{"formula": "MgSnO3", "sg": "C2/m", "xc": "DFT-PBEsol", "energy of formation [eV per atom]": -2.13}
{"formula": "cubic HgZnNa2H6", "sg": "#225", "xc": "PET-MAD-S 1.6 (machine-learned potential)", "energy of formation [eV per atom]": 0.04}
{"formula": "orthorhombic TiZrHf2O8", "sg": "#35", "case": "neutral lithium at an interstitial site, 24-atom cell, from the pure elements", "xc": "DFT-PBE", "defect formation energy [eV]": -0.72}
{"formula": "Sr2FeH6", "sg": "Fm-3m", "case": "neutral Fe vacancy, 36-atom cell", "xc": "DFT-PBE", "theoretical widest gap near the Fermi level [eV]": 0.972, "theoretical gap between filled and empty levels [eV]": 0.000}
{"formula": "Zr2GeSiO8", "sg": "P-4m2", "case": "neutral Zr vacancy, 24-atom cell, from the pure elements", "xc": "DFT-PBEsol", "defect formation energy [eV]": 17.79}
{"formula": "monoclinic BiSb3Te6", "sg": "#8", "xc": "PBE+D3(BJ)", "density of states within about 0.4 eV of the Fermi level [states/eV per atom]": 0.184}
{"formula": "NaLiNb2O6", "sg": "R3", "xc": "AM05", "volume [Å³ per atom]": 11.5}
{"formula": "wurtzite CdS", "xc": "rev-vdW-DF2", "theoretical band gap [eV]": 1.06, "experiment": "band gap = 2.4 eV (greenockite)"}
{"formula": "A15 Nb3Ga", "sg": "Pm-3n", "xc": "DFT-PBE", "density of states within about 0.4 eV of the Fermi level [states/eV per atom]": 1.307}
{"formula": "hexagonal CdSe (10-10)", "case": "7.6 Å film", "xc": "DFT-PBEsol", "remark": "doubtful: it includes the strain energy of another functional's geometry", "surface energy [J/m²]": 0.29}
{"formula": "hexagonal WN (10-10)", "sg": "#186", "case": "7.5 Å film", "xc": "DFT-PBEsol", "work function [eV]": 4.43, "experiment": "WN (phase not stated): work function = 5 eV"}
{"formula": "cubic perovskite ZrSrO3", "case": "indium atom occupying a zirconium lattice site, 1 in 8", "xc": "DFT-PBE", "lattice constant a [Å]": 4.179, "mean distance from the doped site to its 6 nearest neighbours [Å]": 2.131, "change in volume per atom [%]": 0.568}
{"formula": "KTl2Bi3S6", "sg": "C2/m", "xc": "PBE0", "theoretical band gap [eV]": 2.10}
{"formula": "orthorhombic CuBa2O3 (001)", "sg": "#71", "case": "19.4 Å film", "xc": "DFT-r2SCAN", "work function [eV]": 1.43}
{"formula": "cubic perovskite SrCsF3", "xc": "DFT-PBEsol", "bulk modulus [GPa]": 44}
{"formula": "W2Mo", "sg": "I4/mmm", "xc": "r2SCAN+rVV10", "density of states within about 0.4 eV of the Fermi level [states/eV per atom]": 0.503}
{"formula": "Y2TaNbO8", "sg": "P2", "case": "neutral Ta interstitial, 24-atom cell, from the pure elements", "xc": "DFT-PBE", "defect formation energy [eV]": 4.17}
{"formula": "monoclinic NbVO4", "sg": "#4", "case": "neutral vacancy on the oxygen sublattice (site 3 of 4), 36-atom cell, from the pure elements", "xc": "DFT-r2SCAN", "remark": "doubtful: it includes the strain energy of another functional's geometry", "defect formation energy [eV]": 5.35}
{"formula": "cubic SnCsBr3", "xc": "DFT-r2SCAN", "lattice constant a [Å]": 5.827, "density [g/cm³]": 4.123, "mean distance to the nearest neighbour [Å]": 3.155, "mean distance from Sn to its 6 nearest neighbours [Å]": 2.914, "experiment": "a = 5.803 Å (cubic perovskite, 300 K, powder XRD)"}
{"formula": "SnO", "case": "two-dimensional structure", "xc": "DFT-r2SCAN", "electron affinity [eV]": 2.36}
{"formula": "MoWSe3Te", "case": "two-dimensional structure", "xc": "HSE06@PBE", "remark": "doubtful", "electron affinity [eV]": 3.47}
{"formula": "tetragonal HgCuBa2S4", "sg": "#123", "case": "gallium atom occupying a mercury lattice site, 1 in 4", "xc": "DFT-PBEsol", "lattice constant a [Å]": 4.583, "lattice constant c [Å]": 10.76, "mean distance from the doped site to its 2 nearest neighbours [Å]": 2.086, "change in volume per atom [%]": 1.180}
{"formula": "Sn2TaS5Se", "case": "two-dimensional structure", "xc": "DFT-PBEsol", "density of states within about 0.4 eV of the Fermi level [states/eV per atom]": 0.206}
{"formula": "double perovskite TaLa2LiO6", "xc": "vdW-DF-cx", "remark": "doubtful: it includes the strain energy of another functional's geometry", "energy of formation [eV per atom]": -3.38}